First-principles data

Au3 Ni5 in I-4m2 (ferromagnetic order) was studied in r²SCAN+rVV10, where its volume equals 13.0 Å³ per atom.
Within PET-OMAD-S+D3(BJ) (machine-learned potential), Pt2 S6 Zr1 in C2/m (-0.5% [010] uniaxial strain) (remark: doubtful: it relaxed to a cell whose proportions differ from the given one's by over 8%) is found to have a volume of 17.7 Å³ per atom.
Within HISS, Fe7Pd9 in I4/mmm (remark: not the ground state) is found to have a volume of 14.9 Å³ per atom.
Within PBEsol, Li2 O3 Ru1 in Immm (remark: doubtful) is found to have a volume of 8.5 Å³ per atom.
Within MEAM (force field), Co3 Cr2 in I4/mmm (at 5 GPa) is found to have a volume of 11.0 Å³ per atom.
ordered In<sub>0.25</sub>Ga<sub>0.5</sub>Al<sub>0.25</sub>Sb in I-4 was studied in r2SCAN, where its volume equals 30.5 Å³ per atom.
C<sub>2</sub>H<sub>6</sub>N<sub>10</sub>O<sub>2</sub> in P-1 ((001)-plane biaxial strain: -2%) was studied in rVV10, where its volume equals 8.5 Å³ per atom. When unstrained C2H6N10O2 (P-1) is measured, the volume is 8.77 Å³/atom (298 K, diffraction).
Within PET-MAD-S 1.6 (machine-learned potential), Al1 Ba1 Ga2 Zn1 in I-4m2 is found to have a volume of 22.2 Å³ per atom.
C1 F5 N1 S2 in P-1 (at 4.5 GPa) was studied in rev-vdW-DF2, where its volume equals 12.2 Å³ per atom. In experiments on C1 F5 N1 S2 (P-1) at ambient pressure, the volume is 15.72 Å³/atom (diffraction).
Within LDA, RbNaAuBr4 in Pmmm is found to have a volume of 29.5 Å³ per atom.
Hg2Cd3Te5 in R3m was studied in PBEsol, where its volume equals 34.4 Å³ per atom.
CdHgSeTe in Pmm2 (+2% biaxial strain in the (010) plane) was studied in Stillinger-Weber (force field), where its volume equals 31.4 Å³ per atom.
Within MACE-MPA-0 (machine-learned potential), Ag8 Ni1 in I4/mmm ((001)-plane biaxial strain: +3%) is found to have a volume of 17.5 Å³ per atom.
Ge1 Hf1 O8 Si2 in P3 ((0001)-plane biaxial strain: +1.6%) was studied in TPSS, where its volume equals 19.7 Å³ per atom.
C5H5BrNO4Re in P-1 (at 3 GPa) was studied in HSE06+D3(BJ), where its volume equals 10.7 Å³ per atom. In experiments on C5H5BrNO4Re (P-1) at ambient pressure, the volume is 12.58 Å³/atom (293 K, diffraction).
Co3 Fe1 in P4/mmm was studied in MACE-MPA-0 (machine-learned potential), where its volume equals 11.4 Å³ per atom.
Within PET-OMat-S+D3(BJ) (machine-learned potential), CH<sub>3</sub>GeNO in Pnma (at 4 GPa) is found to have a volume of 10.3 Å³ per atom.
Pd1 Si2 Ti1 in P4/mmm ((001)-plane biaxial strain: +1%) was studied in MACE-MPA-0 (machine-learned potential), where its volume equals 14.1 Å³ per atom.
Nb1 Ni1 in Pm-3m was studied in HSE06, where its volume equals 14.2 Å³ per atom.
ordered Rb<sub>2</sub>Na<sub>0.5</sub>Li<sub>0.5</sub>BP<sub>2</sub> in Cm was studied in r²SCAN+rVV10, where its volume equals 27.5 Å³ per atom.
Au1 Cu1 Pd4 Sn4 in Pm (+1.2% [010] uniaxial strain) was studied in r2SCAN, where its volume equals 19.0 Å³ per atom.
Within r2SCAN, ordered MgS<sub>0.25</sub>Se<sub>0.75</sub> in Amm2 is found to have a volume of 25.2 Å³ per atom.
Within PBEsol, Hf1 Mo1 Nb2 in Immm is found to have a volume of 17.7 Å³ per atom.
Within HSE06, ordered GeS<sub>0.25</sub>Se<sub>0.5</sub>Te<sub>0.25</sub> in R3m is found to have a volume of 23.7 Å³ per atom.
Within rev-vdW-DF2, ordered FeS<sub>0.25</sub>Te<sub>0.75</sub> in P4mm is found to have a volume of 20.1 Å³ per atom.
Within PBEsol, Bi1 Ir1 Ti6 in Pm-3 (at 1.5 GPa) is found to have a volume of 16.3 Å³ per atom.
Within PBEsol, Ag3 Bi1 Te4 in C2/m is found to have a volume of 26.4 Å³ per atom.
Within MACE-MPA-0 (machine-learned potential), ordered SrSn<sub>0.5</sub>Ge<sub>0.5</sub>P<sub>2</sub> in I-4 is found to have a volume of 26.0 Å³ per atom.
Within AM05, C1 Ge1 Si2 in Pmc2<sub>1</sub> ((100)-plane biaxial strain: -1.5%) is found to have a volume of 14.8 Å³ per atom.
Within LDA, Sn1 Te3 in P4/nmm (initially P21/m) is found to have a volume of 30.8 Å³ per atom.
Cr2Ir in Cmcm was studied in r2SCAN, where its volume equals 12.5 Å³ per atom.
Within Hartree-Fock, Cs1 Er1 S2 in R-3m is found to have a volume of 31.9 Å³ per atom.